Calculated properties

Formula	Symmetry	Case	Functional	Remark	Result	observed
HfZrTi2Se8	-	freestanding sheet	DFT-r2SCAN	-	lattice parameter a 7.372 Å; cell parameter along the b axis 12.77 Å; thickness excluding van der Waals radii 3.111 Å	-
A15 Cr3Ir	-	substitutional silver on the iridium site (Ag_Ir), substituted fraction x = 1/8	DFT-r2SCAN	-	lattice parameter a 4.617 Å; doped-site bond distance d_avg, averaged over the 12 nearest neighbours 2.635 Å; relative change in volume per atom 0.773 %	-
Mg2C3	C2/m	Cd substituting for Mg, 1 in 24	DFT-HSE06	-	lattice parameter a 4.807 Å; cell parameter along the b axis 4.672 Å; lattice constant c 5.027 Å; doped-site bond distance d_avg, averaged over the 6 nearest neighbours 2.448 Å; relative change in volume per atom 0.907 %	-
TaSn2S3Se3	P3m1	Br substituting for Se (site 1 of 3), 16.7% Br	r2SCAN+D3(BJ)	-	lattice parameter a 3.648 Å; lattice constant c 18.41 Å; doped-site bond distance d_avg, averaged over the 3 nearest neighbours 2.917 Å; relative change in volume per atom 1.316 %	-
La2PdSi3	Fmmm	substitutional calcium on the lanthanum site (Ca_La) (next to 4 Pd and 8 Si), substituted fraction x = 1/8	DFT-r2SCAN	-	lattice parameter a 8.321 Å; cell parameter along the b axis 8.806 Å; lattice constant c 14.37 Å; doped-site bond distance d_avg, averaged over the 12 nearest neighbours 3.253 Å; relative change in volume per atom -0.604 %	-
SrPt3Ga2	P6/mmm	-	DFT-r2SCAN	-	lattice parameter a 5.667 Å; lattice constant c 3.962 Å	-
Fe13Ir3	P4/mmm	-	DFT-r2SCAN	-	lattice parameter a 5.849 Å; lattice constant c 5.833 Å	-
In2GaAlAs4	R3m	substitutional tin on the aluminum site (Sn_Al), substituted fraction x = 1/4	DFT-r2SCAN	-	lattice parameter a 4.202 Å; lattice constant c 41.11 Å; doped-site bond distance d_avg, averaged over the 4 nearest neighbours 2.677 Å; relative change in volume per atom 2.309 %	-
tetragonal yttrium disilicide	-	substitutional tantalum on the yttrium site (Ta_Y), substituted fraction x = 1/10	DFT-PBEsol	-	lattice parameter a 3.845 Å; lattice constant c 14.91 Å; doped-site bond distance d_avg, averaged over the 12 nearest neighbours 2.983 Å; relative change in volume per atom -1.708 %	-
RuAg2Zn5	C2/m	substitutional copper on the zinc site (Cu_Zn) (next to 4 Ru and 8 Zn), substituted fraction x = 1/20	DFT-r2SCAN	-	lattice parameter a 5.527 Å; cell parameter along the b axis 5.522 Å; lattice constant c 8.067 Å; doped-site bond distance d_avg, averaged over the 12 nearest neighbours 2.656 Å; relative change in volume per atom -0.291 %	-
ZrTi2Te6	P-31m	In substituting for Ti, 1 in 6	r2SCAN+rVV10	-	lattice parameter a 6.778 Å; lattice constant c 6.651 Å; doped-site bond distance d_avg, averaged over the 6 nearest neighbours 2.948 Å; relative change in volume per atom 2.533 %	-
HgGeTe	P3m1	substitutional gallium on the mercury site (Ga_Hg), dopant: Ga, 16.7%	r2SCAN+rVV10	-	lattice parameter a 4.102 Å; lattice constant c 5.373 Å; doped-site bond distance d_avg, averaged over the 6 nearest neighbours 2.944 Å; relative change in volume per atom -3.415 %	-
Ba2AgAu4Sb3	C222	-	DFT-r2SCAN	-	lattice parameter a 6.833 Å; cell parameter along the b axis 6.871 Å; lattice constant c 11.09 Å	-
Hf5NbN6	P-6m2	substitutional carbon on the nitrogen site (C_N) (site 3 of 3), substituted fraction x = 1/24	DFT-r2SCAN	-	lattice parameter a 3.118 Å; lattice constant c 16.35 Å; doped-site bond distance d_avg, averaged over the 6 nearest neighbours 2.252 Å; relative change in volume per atom 0.230 %	-
1T-NbS2	P-3m1	-	r2SCAN+D3(BJ)	-	lattice parameter a 3.369 Å; lattice constant c 5.877 Å	NbS2 (P-3m1): a = 3.42, c = 5.938 Å (film, 293 K, synchrotron powder XRD)
Sr5Ga5Bi	P-6m2	-	DFT-r2SCAN	-	lattice parameter a 5.791 Å; lattice constant c 10.56 Å	-
Y4Zn2Ge2AsN7	Cm	near configuration	DFT-HSE06	-	lattice parameter a 10.94 Å; cell parameter along the b axis 14.23 Å; lattice constant c 8.644 Å; shortest As–As distance 3.459 Å	-
rhombohedral BTO	R3m	substitutional molybdenum on the titanium site (Mo_Ti), substituted fraction x = 1/7	DFT-r2SCAN	-	lattice parameter a 5.665 Å; lattice constant c 6.943 Å; doped-site bond distance d_avg, averaged over the 6 nearest neighbours 1.982 Å; relative change in volume per atom -0.961 %	-
Pd2Zn3Al2	C2/m	-	DFT-r2SCAN	-	lattice parameter a 8.789 Å; cell parameter along the b axis 3.583 Å; lattice constant c 6.328 Å; crystal density 7.753 g/cm^3; average nearest-neighbour interatomic distance 2.637 Å; angle between the a and c axes of the conventional cell 95.59 deg	-
Y4Zn3Sn	R-3m	-	DFT-r2SCAN	-	lattice parameter a 5.096 Å; lattice constant c 25.24 Å	-
wolframite-type scandium tantalate	-	substitutional germanium on the scandium site (Ge_Sc), substituted fraction x = 1/4	DFT-r2SCAN	-	lattice parameter a 4.766 Å; cell parameter along the b axis 5.668 Å; lattice constant c 5.097 Å; doped-site bond distance d_avg, averaged over the 6 nearest neighbours 2.041 Å; relative change in volume per atom -1.454 %	-
Fe2CoGe	F-43m	substitutional titanium on the germanium site (Ti_Ge), substituted fraction x = 1/8	DFT-r2SCAN	doubtful	lattice parameter a 5.714 Å; doped-site bond distance d_avg, averaged over the 8 nearest neighbours 2.483 Å; relative change in volume per atom 1.317 %	-
ZrMo2O8	P-3m1	As substituting for Mo, 16.7% As	r2SCAN+D3(BJ)	-	lattice parameter a 5.858 Å; lattice constant c 5.764 Å; doped-site bond distance d_avg, averaged over the 4 nearest neighbours 1.678 Å; relative change in volume per atom -1.776 %	-
Sr2Ru2As2N	C2/m	Sb substituting for As, 1 in 8	DFT-r2SCAN	-	lattice parameter a 11.56 Å; cell parameter along the b axis 4.042 Å; lattice constant c 7.264 Å; doped-site bond distance d_avg, averaged over the 3 nearest neighbours 2.613 Å; relative change in volume per atom 1.767 %	-
CsNbCl6 (cesium hexachloroniobate(V))	R-3m	substitutional tungsten on the niobium site (W_Nb), substituted fraction x = 1/4	DFT-r2SCAN	-	lattice parameter a 6.911 Å; lattice constant c 18.83 Å; doped-site bond distance d_avg, averaged over the 6 nearest neighbours 2.332 Å; relative change in volume per atom -0.572 %	-
RuNi2Cu	P-6m2	-	DFT-PBEsol	-	lattice parameter a 2.564 Å; lattice constant c 8.095 Å; crystal density 10.16 g/cm^3; average nearest-neighbour interatomic distance 2.503 Å; min. internuclear distance 2.499 Å	-
UCaO4	R-3m	-	DFT-PBEsol	-	lattice parameter a 3.847 Å; lattice constant c 17.56 Å	a = 3.877 Å (powder X-ray diffraction)
HfSiO4 (hafnium silicate)	I41/amd	substitutional cadmium on the silicon site (Cd_Si), substituted fraction x = 1/6	DFT-r2SCAN	-	lattice parameter a 6.612 Å; lattice constant c 6.069 Å; doped-site bond distance d_avg, averaged over the 4 nearest neighbours 2.135 Å; relative change in volume per atom 3.477 %	-
In3B3P5As	P3m1	substitutional aluminum on the indium site (Al_In) (site 2 of 3), substituted fraction x = 1/9	DFT-r2SCAN	-	lattice parameter a 3.667 Å; lattice constant c 18.91 Å; doped-site bond distance d_avg, averaged over the 4 nearest neighbours 2.311 Å; relative change in volume per atom -1.398 %	-
HfRhCoIn	I-4m2	substitutional iron on the rhodium site (Fe_Rh), substituted fraction x = 1/8	DFT-PBEsol	doubtful	lattice parameter a 4.454 Å; lattice constant c 6.253 Å; doped-site bond distance d_avg, averaged over the 8 nearest neighbours 2.674 Å; relative change in volume per atom -0.909 %	-
TiTa2Si2	P4/mbm	-	DFT-r2SCAN	-	lattice parameter a 6.626 Å; lattice constant c 3.494 Å; crystal density 10.09 g/cm^3; average nearest-neighbour interatomic distance 2.504 Å; min. internuclear distance 2.390 Å	-
monoclinic zinc tungstate	-	substitutional phosphorus on the zinc site (P_Zn), substituted fraction x = 1/8	DFT-HSE06	-	lattice parameter a 4.679 Å; cell parameter along the b axis 5.840 Å; lattice constant c 4.939 Å; doped-site bond distance d_avg, averaged over the 6 nearest neighbours 2.212 Å; relative change in volume per atom 1.847 %	-